Simulation summary

With DFT-PBE, we obtain for orthorhombic CuCrSnS4 (copper chromium tin sulfide) in Imma, no. 74 a computed energy band gap of 0.47 eV. Measurements on CuCrSnS4 (cubic, Fd-3m) find a band gap of 0.9 eV. With r²SCAN+rVV10, we obtain for orthorhombic barium hexafluorohafnate in Pmma, no. 51 a computed energy band gap of 6.93 eV. With r²SCANh, we obtain for RaTiO3 in Pm-3m a computed energy band gap of 2.83 eV. With GW (G0W0@HSE06), we obtain for rock-salt caesium hydride in Fm-3m, no. 225 a computed energy band gap of 4.86 eV. In experiments on it, the band gap is 4.4 eV (at zero pressure). With PBE0, we obtain for tetragonal BeGeLi2O4 in I-4, no. 82 a computed energy band gap of 7.30 eV. Calculations on rhombohedral ordered MnCr2Se0.5S3.5 in R3m, no. 160 with DFT-r2SCAN yield a computed energy band gap of 1.33 eV. Calculations on rhombohedral NaCeS2 (sodium cerium sulfide) in R-3m, no. 166 with DFT-PBE yield a computed energy band gap of 0.14 eV. With DFT-HSE06, we obtain for Li2SiO3 in Cc a computed energy band gap of 7.15 eV. With HSEsol, we obtain for monoclinic NaY2InS4 (sodium yttrium indium sulfide) in P2/m, no. 10 a computed energy band gap of 1.15 eV. With DFT-r2SCAN, we obtain for WC-type molybdenum monophosphide a computed energy band gap of 0.00 eV. Experimentally, MoP (P-6m2) has a band gap of 0 eV (a metal, no gap). Calculations on trigonal BaBeTiO4 (barium beryllium titanium oxide) in P-3, no. 147 with DFT-r2SCAN yield a computed energy band gap of 5.26 eV. Calculations on ZrSeS in P3m1 with DD-r²SCANH with spin-orbit coupling yield a computed energy band gap of 1.32 eV. Measurements on ZrSeS (P-3m1) find a band gap of 1.46 eV (single crystal, n-type, approximate).